{"compound": "trigonal Sr2SiMnO6", "space_group": "P-3m1", "method": "PBEsol", "remark": "not the ground state; without LO-TO splitting", "highest zone-center phonon [cm⁻¹]": 772}
{"compound": "high tridymite (silica)", "method": "CHGNet 0.3.0+D3(BJ) (machine-learned potential)", "volume [Å³ per atom]": 17, "observed": "volume = 15.23 Å³/atom (diffraction)"}
{"compound": "triclinic ordered Hf0.5Ti0.5Br2.5Cl1.5", "space_group": "P1", "system": "-3% biaxial strain in the (001) plane", "method": "PBE+D3(BJ)", "energy relative to the unstrained cell [meV/atom]": 5.872, "mean in-plane stress, positive in tension [GPa]": -1.050}
{"compound": "rhombohedral TiIn3O6 (titanium indium oxide)", "space_group": "R3", "method": "vdW-DF-cx", "magnetic moment [μB per atom]": 0.0}
{"compound": "Nb2Si3C3Sn2", "space_group": "P3m1", "method": "r²SCAN", "remark": "doubtful: it includes the strain energy of another functional's geometry", "formation energy [eV per atom]": 0.4}
{"compound": "orthorhombic La2TiO5 (lanthanum titanium oxide)", "space_group": "Pnma", "method": "PBEsol", "volume [Å³ per atom]": 15, "observed": "volume = 15.47 Å³/atom (diffraction)"}
{"compound": "trigonal ordered Mg0.5Zn0.5O", "space_group": "P3m1", "system": "+2.4% biaxial strain in the (0001) plane, other dimensions held", "method": "HSE06@PBE", "calculated smallest direct gap [eV]": 3.307, "observed": "Mg0.5Zn0.5O (alloy, P63mc): band gap = 4.5 eV (film)"}
{"compound": "trigonal ordered HgS0.5Se0.25Te0.25", "space_group": "P3m1", "system": "-1% biaxial strain in the (11-20) plane", "method": "Stillinger-Weber (force field)", "energy relative to the unstrained cell [meV/atom]": 1.354, "mean in-plane stress, positive in tension [GPa]": -0.784}
{"compound": "tetragonal Cd2ZnS3 (cadmium zinc sulfide)", "space_group": "I-4m2", "system": "+1% uniaxial strain along [100]", "method": "LDA", "electron effective mass [electron masses]": 0.14}
{"compound": "rocksalt gallium telluride", "space_group": "Fm-3m", "method": "MACE-MPA-0 (machine-learned potential)", "remark": "doubtful: it includes the strain energy of another functional's geometry", "energy relative to the P63mc structure [meV/atom]": 143.6}
{"compound": "WMoS2Se2", "space_group": "P-6m2", "method": "PBE+D3(BJ)", "hole mass (harmonic mean over directions) [m_e]": 0.758}
{"compound": "monoclinic ordered ZnSe0.5Te0.5", "space_group": "Pm", "method": "Stillinger-Weber (force field)", "lowest optical phonon at the zone centre (negative if imaginary) [cm⁻¹]": 61.48}